When Ga$_{2}$Al$_{2}$SbPAs$_{2}$ (space group Aem2, No. 39) (-3% biaxial strain in the (010) plane) is calculated with PBEsol, the theoretical smallest valence-to-conduction band gap at the same k-point is 0.293 eV.

We ran PBE+U on Cd$_{2}$Zn$_{2}$S$_{3}$Se (space group P3m1, No. 156) (+3% biaxial strain in the (0001) plane, other dimensions held) and found that its theoretical smallest valence-to-conduction band gap at the same k-point is 0.828 eV.

When ScCu$_{2}$GaO$_{4}$ (space group P$\bar{3}$m1, No. 164) is calculated with r2SCAN, the theoretical smallest valence-to-conduction band gap at the same k-point is 2.044 eV.

We ran HSE06 on BaPbTi$_{2}$O$_{6}$ (space group Fm$\bar{3}$m, No. 225) and found that its theoretical smallest valence-to-conduction band gap at the same k-point is 3.224 eV.

We ran PBEsol on Sn3N4 (space group P31c) and found that its theoretical smallest valence-to-conduction band gap at the same k-point is 0.316 eV. In experiments on Sn3N4 (Fd-3m), the band gap is 1.6 eV (powder, soft X-ray absorption and emission spectroscopy).

When GeSiCSn (space group Pmn2$_{1}$, No. 31) (-1% uniaxial strain along [001]) is calculated with HSE06, the theoretical smallest valence-to-conduction band gap at the same k-point is 0.804 eV.

We ran PBEsol+D3 on ordered Mg$_{0.25}$Zn$_{0.75}$O (space group P3m1, No. 156) (+0.8% biaxial strain in the (0001) plane) and found that its theoretical smallest valence-to-conduction band gap at the same k-point is 1.317 eV. Experimentally, Mg0.25Zn0.75O (alloy, P63mc) has a band gap of 3.83 eV (film, optical absorption).

When Na$_{2}$In$_{2}$GeS$_{6}$ (space group Cc, No. 9) (+0.75% uniaxial strain along [100]) is calculated with HSE06@PBE, the theoretical smallest valence-to-conduction band gap at the same k-point is 3.230 eV. In experiments on unstrained Na2In2GeS6 (Cc), the band gap is 3.17 eV (powder, 298 K, UV-vis diffuse reflectance).

When PbFe$_{2}$ZrO$_{6}$ (space group R3, No. 146) (+2% uniaxial strain along [0001], other dimensions held) is calculated with PBE, the theoretical smallest valence-to-conduction band gap at the same k-point is 0.911 eV.

We ran PBE on a 2D sheet of ordered GaSe$_{0.5}$S$_{0.5}$ (+2% biaxial strain in its plane) and found that its theoretical smallest valence-to-conduction band gap at the same k-point is 2.013 eV.

We ran PBE on a 2D sheet of WS$_{2}$ (+4.5% uniaxial strain along a shortest lattice vector, other dimensions held) and found that its theoretical smallest valence-to-conduction band gap at the same k-point is 1.532 eV.

We ran HSE06 on zinc-blende Si$_{0.5}$Sn$_{0.5}$ and found that its theoretical smallest valence-to-conduction band gap at the same k-point is 1.417 eV.

We ran r2SCAN on LiTaO$_{3}$ (space group R$\bar{3}$c, No. 167) (+2% uniaxial strain along [0001]) and found that its theoretical smallest valence-to-conduction band gap at the same k-point is 3.846 eV. In experiments on unstrained LiTaO3 (R3c), the smallest direct gap is 4.9 eV (298 K).

When ordered Mg$_{0.5}$Zn$_{0.5}$O (space group R$\bar{3}$m, No. 166) (-4.5% biaxial strain in the (0001) plane) is calculated with r2SCAN, the theoretical smallest valence-to-conduction band gap at the same k-point is 3.959 eV. As measured, Mg0.5Zn0.5O (alloy, P63mc) has a band gap of 4.5 eV (film).

When ScInAl$_{2}$N$_{4}$ (space group P3m1, No. 156) (-3% biaxial strain in the (10-10) plane) is calculated with GW (G₀W₀@PBE), the theoretical smallest valence-to-conduction band gap at the same k-point is 2.555 eV.

We ran AM05 on CdHgTe2 (space group Pmc21) (+2.4% uniaxial strain along [100]) (remark: doubtful: the gap is so narrow that the bands may be crossed or inverted) and found that its theoretical smallest valence-to-conduction band gap at the same k-point is 0.039 eV.